Calculated properties

| Crystal | Space group | Case | Method | Result | expt. |
|---|---|---|---|---|---|
| KNi2O4 | P2_1/m | - | r²SCANh | calculated minimum direct band gap 1.44 eV; density 4.25 g/cc | - |
| KMn3Fe2O8(OH)3 | Cmc2_1 | - | r²SCAN+U | calculated minimum direct band gap 1.88 eV | - |
| CuNiF7 | P-1 | - | HSE | calculated minimum direct band gap 1.87 eV | - |
| Li4Ba2Fe2Al2As5P | Pmm2 | - | r²SCAN | calculated minimum direct band gap 0.41 eV | - |
| Ba2Sc2Se5 | C2/m | - | r²SCAN | calculated minimum direct band gap 1.37 eV | - |
| MnScTiO5 | Cmc2_1 | - | r²SCAN+U | calculated minimum direct band gap 1.35 eV | - |
| NiSiO4 | C2/m | - | r²SCAN+U | calculated minimum direct band gap 0.53 eV | - |
| ScBePS | P3m1 | - | HSE | calculated minimum direct band gap 2.41 eV | - |
| YPtCrO5 | P2_12_12_1 | - | r²SCAN+U | calculated minimum direct band gap 1.90 eV | - |
| TiRuO4 | I41/a | - | HSE | calculated minimum direct band gap 1.83 eV | - |
| Be7B2C3 | P6_3mc | - | r²SCANh | calculated minimum direct band gap 2.02 eV; density 2.45 g/cc; E_hull (compound itself excluded from the hull) 93 meV atom⁻¹ | - |
| LiTcO4 | Cmcm | - | HSE | calculated minimum direct band gap 4.47 eV | - |
| Cu3VO6 | P-1 | - | HSE | calculated minimum direct band gap 2.21 eV; density 4.55 g/cc | - |
| SrInAlO4 | P212121 | - | r²SCAN | calculated minimum direct band gap 3.24 eV | - |
| Cd4MnFe4Al6S20 | R-3m | - | HSE | calculated minimum direct band gap 1.09 eV | - |
| CuAl2SiTe6 | P2/m | ISPIN = 1 | r²SCAN+rVV10 | calculated minimum direct band gap 0.13 eV | - |
| Ga2O2(SeO3) | C2/m | - | r²SCAN+rVV10 | calculated minimum direct band gap 3.67 eV | - |
| CoHfSnO6 | P2_12_12 | - | r²SCAN+U+rVV10 | calculated minimum direct band gap 1.46 eV | - |
| SnSe | R-3m | - | r²SCAN+rVV10 | calculated minimum direct band gap 0.16 eV | SnSe (Pnma): smallest direct gap = 1.3 eV (bulk) |
| Al(NO3)2F | P-1 | - | r²SCAN+rVV10 | calculated minimum direct band gap 4.18 eV | - |
| MnFeSe2 | I-42d | - | HSE | calculated minimum direct band gap 2.97 eV; density 4.50 g/cc; E_hull (compound itself excluded from the hull) -49 meV atom⁻¹ | - |
| β-NaFeO2-type LiGaSe2 | - | - | HSE | calculated minimum direct band gap 3.19 eV; density 4.15 g/cc; E_hull (compound itself excluded from the hull) -85 meV atom⁻¹ | band gap = 3.66 eV (at 80 K, from the optical absorption edge, on a single crystal), density = 4.24 g/cm³ (single crystal, calculated from X-ray cell) |
| VO | P-6m2 | - | r²SCAN+U | calculated minimum direct band gap 1.02 eV | - |
| Bi4O5S | P-1 | - | r²SCAN+rVV10 | calculated minimum direct band gap 1.84 eV | - |
| Cs3K2Al3TiF18 | Cm | - | HSE | calculated minimum direct band gap 6.89 eV | - |
| BaAgInP2 | I-4m2 | - | HSEsol | calculated minimum direct band gap 0.84 eV; bandgap calculated with spin–orbit coupling (SOC) 0.56 eV; density 6.05 g/cc; E_hull (compound itself excluded from the hull) 61 meV atom⁻¹ | - |
| Na4HgS3 | Amm2 | - | HSEsol | calculated minimum direct band gap 3.35 eV; density 3.05 g/cc; E_hull (compound itself excluded from the hull) 61 meV atom⁻¹ | - |
| Fr2HgO2 | I4/mmm | - | HSE | calculated minimum direct band gap 3.24 eV; bandgap calculated with spin–orbit coupling (SOC) 3.08 eV | - |
| Li4Mn(O2)3 | R3c | - | PBE0 | calculated minimum direct band gap 4.20 eV; density 2.81 g/cc | - |
| Ta2NbO8 | P-1 | - | HSE | calculated minimum direct band gap 3.80 eV | - |
| GeNbO3F | P2_1/c | - | HSE | calculated minimum direct band gap 3.69 eV; density 4.50 g/cc; E_hull (compound itself excluded from the hull) 98 meV atom⁻¹ | - |
| Zn2BeO3 | P63mc | - | r²SCAN | calculated minimum direct band gap 2.40 eV | - |